SevenNet-l3i5 (machine-learned potential) run on monoclinic iron cobalt manganese boride FeCoMn2B4 (space group Pm) (remark: without LO-TO splitting) finished: ω_max(Γ) = 657 1/cm
GGA-PBEsol run on trigonal titanium chromium aluminum carbide TiCr3Al2C2 (space group P3m1), uniaxially strained by +3% along [11-20], zero transverse strain finished: DOS within ~0.2 eV of EF = 0.631 states/eV per atom, energy relative to the unstrained structure = 10.68 meV atom⁻¹, axial stress under uniaxial loading (tensile positive) = 9.741 GPa
r2SCAN meta-GGA run on fluorite cadmium difluoride (space group Fm-3m) finished: theoretical direct band gap = 4.233 eV [observed: smallest direct gap 8.4 eV]
GGA-PBEsol run on monoclinic manganese iron boride MnFeB8 (space group P2/m) (remark: doubtful) finished: DOS within ~0.2 eV of EF = 0.195 states/eV per atom, spin polarization near the Fermi level = -9.91 %
SevenNet-l3i5 (machine-learned potential) run on Mn2Ni4CdSi (space group R-3m) finished: average volume per atom = 12.6 A^3/atom
SevenNet-0 (machine-learned potential) run on Sr2PbSnO6 (space group P4/mmm) finished: wavenumber of the lowest-lying optical phonon at the Brillouin zone centre (negative if imaginary) = -85.39 1/cm
PET-OMat-S (machine-learned potential) run on Cd5Hg3S4Se4 (space group R3m) finished: bulk modulus B = 47 GPa
GFN1-xTB (tight binding) run on monoclinic GeSi2N4 (space group P2_1/m), (010) in-plane biaxial strain of +0.5% finished: hole effective mass mh* harmonically averaged over directions = 2.099 m₀, energy relative to the unstrained structure = 0.657 meV atom⁻¹, average in-plane stress (tensile positive) = 1.761 GPa
PBE+D3(BJ) run on monoclinic SbTaCl8 (space group P2/m) (remark: doubtful) finished: average electron effective mass = 0.65 m₀
GGA-PBEsol run on TaNbTe2Se2, 2D form finished: workfunction = 5.17 eV
MACE-MPA-0 (machine-learned potential) run on tetragonal barium lanthanum manganese oxide Ba2La2MnO6 (space group I4/mmm), uniaxial strain ε = -0.5% along [110] finished: average volume per atom = 17.5 A^3/atom
SevenNet-l3i5 (machine-learned potential) run on PtPdNi2Ge4 (space group Pm), +2% biaxial strain in the (001) plane finished: average volume per atom = 15.3 A^3/atom
GGA-PBEsol run on monoclinic Pb5ZnS5Se (space group P2) finished: avg. NN distance at the Pb site (4 neighbors) = 2.893 angstrom
GGA-PBE run on NiAl2 (space group P21/m), +1.12% shear strain between [100] and [010] finished: DOS within ~0.2 eV of EF = 0.461 states/eV per atom, energy relative to the unstrained structure = 0.072 meV atom⁻¹, τ = 0.222 GPa
DFT-LDA run on tetragonal indium aluminum hafnium oxide InAlHf2O6 (space group P4/mmm) (remark: doubtful: it includes the strain energy of another functional's geometry) finished: formation energy per atom = -2.61 eV per atom
HSE06@PBE run on PtSSe, 2D form finished: theoretical Eg = 2.20 eV
DFT-LDA run on L12-ordered CuPt3, +3.6% shear, axes [110] and [001] finished: theoretical Eg = 0.00 eV
GGA-PBEsol run on orthorhombic vanadium cobalt silicide VCoSi (space group Pnma) finished: DOS within ~0.4 eV of EF = 0.788 states/eV per atom
GW (G0W0@PBE) run on GaP (space group R-3m) finished: theoretical Eg = 1.28 eV [observed: GaP (F-43m): band gap 2.2 eV]
GGA-PBEsol run on tetragonal hafnium zirconium tin sulfide HfZr2SnS8 (space group I-4), P = 4 GPa finished: average electron effective mass = 0.50 m₀
GGA-PBE run on tetragonal Ta-Al compound TaAl (space group P4/mmm), uniaxially strained by +2% along [001], zero transverse strain finished: wavenumber of the lowest-lying optical phonon at the Brillouin zone centre (negative if imaginary) = 195.5 1/cm
DFT-LDA run on ε-Cu3Sn (space group Pmmn), (001) in-plane biaxial strain of +1.2% finished: theoretical Eg = 0.00 eV [observed: unstrained Cu3Sn (phase not stated): band gap 0 eV (a metal, no gap)]
GGA-PBE run on rhombohedral indium aluminum gallium oxide In2AlGaO6 (space group R3), (0001)-plane biaxial strain: -3%, cell clamped out of plane finished: total (electronic + ionic) dielectric constant = 12.7
MACE-MPA-0 (machine-learned potential) run on Ge (space group P43212), +1.5% uniaxial strain along [110] finished: average volume per atom = 22.1 A^3/atom [observed: unstrained Ge (P43212): volume 20.45 Å³/atom (diffraction)]
PET-OMat-S (machine-learned potential) run on orthorhombic Ti-Rh-Co-Al compound TiRhCoAl (space group Pmmm) (remark: without LO-TO splitting) finished: ω_max(Γ) = 355 1/cm
MS2 run on Cu3Co3O8 (space group R-3m) finished: DOS within ~0.4 eV of EF = 0.294 states/eV per atom, spin polarization near the Fermi level = 36.56 %, highest spin magnetic moment among all atomic sites = 2.101 μB
PW91 run on tetragonal Ti-Nb-Co compound TiNb3Co4 (space group P4/mmm), (001) in-plane biaxial strain of -1% finished: magnetic moment = 0.76 μB per atom
GFN1-xTB (tight binding) run on WMoS4 (space group P-6m2), +2% uniaxial strain along [1-100] (remark: doubtful: it relaxed to a cell whose proportions differ from the given one's by over 8%) finished: theoretical Eg = 0.78 eV [observed: unstrained WMoS4 (alloy, P63/mmc): band gap 1.4 eV (photoluminescence at ambient conditions)]
GGA-PBEsol run on hexagonal aluminum vanadium nitride Al3V3N8 (space group P-6) finished: unit-cell edge length a = 8.025 angstrom, cell parameter along the c axis = 3.114 angstrom, D_calc = 3.307 g/cm3, average nearest-neighbor distance ⟨dNN⟩ = 1.776 angstrom
GGA-PBEsol run on tetragonal strontium dichloride (SrCl2) (space group I4_1/amd) finished: D_calc = 2.413 g/cm3, average nearest-neighbor distance ⟨dNN⟩ = 2.863 angstrom, unit-cell edge length a = 5.602 angstrom, cell parameter along the c axis = 13.90 angstrom, smallest separation between any strontium atom and another atom = 2.863 angstrom [observed: SrCl2 (Fm-3m): density 3.094 g/cm³]
GFN1-xTB (tight binding) run on In5P4As (space group Imm2), -3% uniaxial strain along [010] finished: average volume per atom = 26.6 A^3/atom
GGA-PBE run on orthorhombic zirconium tungsten oxide ZrWO5 (space group Pmm2) finished: unit-cell edge length a = 3.846 angstrom, b lattice parameter = 8.202 angstrom, cell parameter along the c axis = 6.222 angstrom, D_calc = 6.008 g/cm3, average nearest-neighbor distance ⟨dNN⟩ = 1.888 angstrom, distance from zirconium to the closest atom in its first coordination shell = 1.966 angstrom